Calculated properties

With GW (G0W0 from PBE), we obtain for zinc-blende tin monocarbide a theoretical minimum direct energy gap of 1.280 eV.
With DFT (r2SCAN), we obtain for B2 muriate of potash (space group Pm-3m, No. 221) a theoretical minimum direct energy gap of 6.036 eV. As measured, KCl (Fm-3m) has a band gap of 8.7 eV.
Calculations on orthorhombic silver(I) nitrite (AgNO2) (space group Imm2, No. 44) with optB88-vdW yield a theoretical VBM–CBM gap of 1.18 eV.
Calculations on monoclinic C1 N2 Nb2 Ta1 (space group C2, No. 5) with PET-MAD-S 1.6 (machine-learned potential) (remark: without LO-TO splitting) yield a highest optical phonon frequency at Γ of 619 cm^-1.
Calculations on Sn3Si5C4Ge4 (space group Pm) with DFT (PBE) (remark: doubtful: it includes the strain energy of another functional's geometry) yield a heat of formation of 0.40 eV atom⁻¹.
With DFT (PBE), we obtain for Zn2SiO4 (space group I-42d) (-1.5% biaxial strain in the (001) plane) an effective mass of electrons of 0.33 mₑ.
Calculations on an ultrathin sheet of copper monoxide (CuO) with hybrid DFT (HSE06) (remark: doubtful: this k-mesh is coarse for a metal) yield an E_vac − EF of 5.36 eV.
Calculations on NaLiNb2O6 (space group R3) (at 3 GPa) with RPBE yield an effective mass of electrons of 1.27 mₑ.
With hybrid DFT (HSE06), we obtain for trigonal Br3 Cu1 Na2 (space group P-3m1, No. 164) (same cell size and shape as Ag2CuBr3) a theoretical minimum direct energy gap of 3.465 eV.
Calculations on monoclinic Al1 B2 Ga3 N6 (space group Cm, No. 8) with DFT (PBEsol) yield a shortest bond length from N to its first coordination sphere of 1.543 Å and a largest N–ligand distance in the first coordination shell of 2.049 Å.
Calculations on rhombohedral In1 N5 Sc4 (space group R-3m, No. 166) (biaxially strained by -3% in the (0001) plane) with DFT (PBEsol) yield a theoretical VBM–CBM gap of 0.15 eV.
With hybrid DFT (HSE06), we obtain for trigonal Si3 Sn1 (space group P3m1, No. 156) (+1.2% [1-100] uniaxial strain) (remark: doubtful) a theoretical minimum direct energy gap of 0.561 eV.
With rev-vdW-DF2, we obtain for hexagonal Br1 Ga2 P1 (space group P-6m2, No. 187) a D_calc of 3.505 g/cm^3, a mean NN distance of 2.537 Å, a lattice constant a of 3.871 Å, a lattice parameter c of 18.28 Å and a ⟨d⟩ from the P site to its 3 NNs of 2.284 Å.
Calculations on indium monophosphide (InP) (biaxially strained by -2% in the (001) plane) with PET-OMat-S+D3(BJ) (machine-learned potential) (remark: without LO-TO splitting) yield a highest optical phonon frequency at Γ of 308 cm^-1. Measurements on unstrained InP (zinc blende (B3), F-43m) find a highest zone-centre phonon of 306.9 cm⁻¹ (confocal micro-Raman).
With DFT (PBEsol), we obtain for L11 PtPd (biaxially strained by -1% in the (0001) plane) an atomic volume of 14.6 Å^3/atom.
Calculations on MgZn4O5 (space group R3m) (+2% biaxial strain in the (10-10) plane) with DFT (PBEsol) yield an effective mass of electrons of 0.17 mₑ.